DFT results

With Tersoff (force field), we obtain for Ge5Si3 [Cm, #8] a mean atomic volume of 21.6 Å3/atom.
Calculations on MgGe2TeO6 [Fm-3m, #225] with DFT (PBEsol) yield an electron effective mass of 0.32 m_e.
With MACE-MPA-0 (machine-learned potential), we obtain for TiMoN2 [P-3m1, #164] a bulk elastic modulus of 360 GPa.
Calculations on Hf2GeSiO8 [I-4, #82] (+3% uniaxial strain along [100]) with DFT (PBEsol) (remark: doubtful: the k-points may have missed a band edge, or a crossing of bands) yield an electron effective mass of 1.22 m_e.
With DFT-LDA, we obtain for Er2CuAl3 [R-3m, #166] (+1.6% uniaxial strain along [0001], other dimensions held) a total magnetic moment per atom of 0.81 μ_B/atom.
With DFT (PBEsol), we obtain for Co8Sb3As [P4mm, #99] (no spin) (remark: doubtful) a mean atomic volume of 13.3 Å3/atom.
Calculations on HgZnSe2 [R3m, #160] (+1% biaxial strain in the (0001) plane) with DFT (PBEsol) yield a mean atomic volume of 25.8 Å3/atom.
With hybrid DFT (HSE06), we obtain for Y2Sc2InN5 [I4mm, #107] a theoretical E_gap of 1.31 eV.
Calculations on MgTiCl3 [Cmcm, #63] with DFT (PBE) yield an E_form of -1.00 eV atom⁻¹.
With vdW-DF2, we obtain for InAlO3 [R3m, #160] an E_form of -2.53 eV atom⁻¹.
Calculations on zinc tungstate [P2/c, #13] (-0.5% biaxial strain in the (001) plane) with DFT (PBE) yield a mean atomic volume of 11.4 Å3/atom. In the lab, unstrained ZnWO4 (P2/c) shows a volume of 11.03 Å³/atom (diffraction).
With rev-vdW-DF2, we obtain for hexagonal palladium silicide (at 5 GPa) a density of states N(E) averaged over approximately EF ± 0.2 eV of 0.226 states/eV per atom.
Calculations on tetragonal zirconium oxysulfide with DFT (PBEsol) yield a mean atomic volume of 13.4 Å3/atom. When ZrOS (P213) is measured, the volume is 15.40 Å³/atom (diffraction).
With DFT (PBE), we obtain for Al4P2AsSb [R3m, #160] a hole effective mass mh* harmonically averaged over directions of 0.271 m_e, a VRH shear modulus G of 39.17 GPa, a VRH-averaged elastic modulus E of 98.44 GPa, an elastic stiffness constant C11 of 125.8 GPa and an elastic stiffness constant C12 of 40.43 GPa.
With MACE-MPA-0 (machine-learned potential), we obtain for InAl5N5As [P3m1] an elastic stiffness constant C44 of 36.89 GPa.
Calculations on Zr2Ta [P3m1] with PET-MAD-S 1.6 (machine-learned potential) yield a mean atomic volume of 21.1 Å3/atom.